{"compound": "WTi3Si4", "space_group": "Pm", "system": "ε_[100] = -1%, uniaxial", "method": "GGA-PBEsol", "atomic volume [Å³ per atom]": 14.2}
{"compound": "NdCoB2", "space_group": "Pmn21", "method": "GGA-PBE", "atomic volume [Å³ per atom]": 12.7}
{"compound": "YGaS3", "space_group": "R3c", "system": "at 0.5 GPa", "method": "PET-OMAD-S (machine-learned potential)", "atomic volume [Å³ per atom]": 23.7}
{"compound": "Y3TlZnP4", "space_group": "P-43m", "system": "at 1 GPa", "method": "DFT-LDA", "atomic volume [Å³ per atom]": 27.6}
{"compound": "Ni2In-type dirubidium sulfide", "space_group": "P63/mmc", "method": "GGA-PBEsol", "atomic volume [Å³ per atom]": 31.7, "expt.": "Rb2S (Fm-3m): volume 37.31 Å³/atom (diffraction)"}
{"compound": "InGa5PAs5", "space_group": "P3m1", "method": "GFN1-xTB (tight binding)", "atomic volume [Å³ per atom]": 23.9}
{"compound": "Sn2CGe", "space_group": "Cm", "method": "r²SCAN", "atomic volume [Å³ per atom]": 21.8}
{"compound": "NiHg4", "space_group": "Im-3m", "system": "at 1.5 GPa", "method": "GGA-PBEsol", "atomic volume [Å³ per atom]": 21.4}
{"compound": "Pd3NiGe2Si2", "space_group": "Pm", "method": "GGA-PBEsol", "atomic volume [Å³ per atom]": 14.5}
{"compound": "PbZnSSe", "space_group": "P4/mmm", "method": "GGA-PBEsol", "atomic volume [Å³ per atom]": 22.3}
{"compound": "ScMnNi4In2", "space_group": "R-3m", "system": "-1.5% isotropic strain within the (0001) plane", "method": "GGA-PBE", "atomic volume [Å³ per atom]": 14.4}
{"compound": "In3P2As", "space_group": "I-4m2", "method": "PET-OMat-S (machine-learned potential)", "atomic volume [Å³ per atom]": 27.5}
{"compound": "V4FeS8", "space_group": "F-43m", "method": "GGA-PBEsol", "atomic volume [Å³ per atom]": 16.3}
{"compound": "AuSn4", "space_group": "Ccce", "method": "PET-OMAD-S (machine-learned potential)", "atomic volume [Å³ per atom]": 24.8, "expt.": "AuSn4 (Aea2): volume 24.84 Å³/atom (diffraction)"}
{"compound": "SnSiNSb", "space_group": "P3m1", "system": "2 GPa", "method": "rev-vdW-DF2", "atomic volume [Å³ per atom]": 23.6}
{"compound": "KMgScN2", "space_group": "P-4m2", "system": "ε_[001] = +1.6%, uniaxial", "method": "PBE+rVV10L", "atomic volume [Å³ per atom]": 19.5}
{"compound": "Cs2PbSnCl6", "space_group": "P4/mmm", "method": "PET-OMAD-S (machine-learned potential)", "atomic volume [Å³ per atom]": 34.5}
{"compound": "TiMo7", "space_group": "C2/m", "method": "EAM (force field)", "atomic volume [Å³ per atom]": 15.8}
{"compound": "K", "space_group": "Fm-3m", "method": "PET-MAD-S 1.6 (machine-learned potential)", "atomic volume [Å³ per atom]": 76.7, "expt.": "K (Im-3m): volume 75.62 Å³/atom (diffraction)"}
{"compound": "Ca2V2O5", "space_group": "Pbam", "method": "GGA-PBE", "remark": "not the ground state", "atomic volume [Å³ per atom]": 11.9}
{"compound": "Pt2Bi", "space_group": "P4/nmm", "method": "SevenNet-l3i5 (machine-learned potential)", "remark": "doubtful: it relaxed to a cell whose proportions differ from the given one's by over 8%", "atomic volume [Å³ per atom]": 20.2}
{"compound": "silicon(IV) selenide", "space_group": "Pa-3", "method": "PET-OMAD-S (machine-learned potential)", "atomic volume [Å³ per atom]": 19.1, "expt.": "SiSe2 (Ibam): volume 28.28 Å³/atom (diffraction)"}
{"compound": "MgScS2I", "space_group": "I-4m2", "method": "PET-MAD-S 1.6 (machine-learned potential)", "atomic volume [Å³ per atom]": 26.8}
{"compound": "Y2ScInN4", "space_group": "R3m", "system": "8 GPa", "method": "MACE-MPA-0 (machine-learned potential)", "atomic volume [Å³ per atom]": 12.9}
{"compound": "LaMn4Cu", "space_group": "Amm2", "method": "GGA-PBE", "atomic volume [Å³ per atom]": 16.9}
{"compound": "SrCaMn2Bi4", "space_group": "P4mm", "method": "PET-OMat-S (machine-learned potential)", "remark": "not the ground state", "atomic volume [Å³ per atom]": 29.0}
{"compound": "ordered Ge0.25Si0.75O2", "space_group": "Pmmm", "system": "5 GPa", "method": "GGA-PBEsol", "atomic volume [Å³ per atom]": 8.1}
{"compound": "LaIr3", "space_group": "R-3m", "system": "16 GPa", "method": "DFT-LDA", "atomic volume [Å³ per atom]": 16.9}
{"compound": "CuIn2SnO6", "space_group": "P-6m2", "method": "MACE-MPA-0 (machine-learned potential)", "atomic volume [Å³ per atom]": 12.9}
{"compound": "YSc4InN6", "space_group": "Cm", "system": "-1% biaxial strain in the (100) plane", "method": "PET-OMAD-S (machine-learned potential)", "atomic volume [Å³ per atom]": 11.7}
{"compound": "AuBi2", "space_group": "Fm-3m", "method": "r²SCAN", "atomic volume [Å³ per atom]": 28.9}
{"compound": "Al5InN4As2", "space_group": "Cm", "method": "GGA-PBEsol", "atomic volume [Å³ per atom]": 14.6}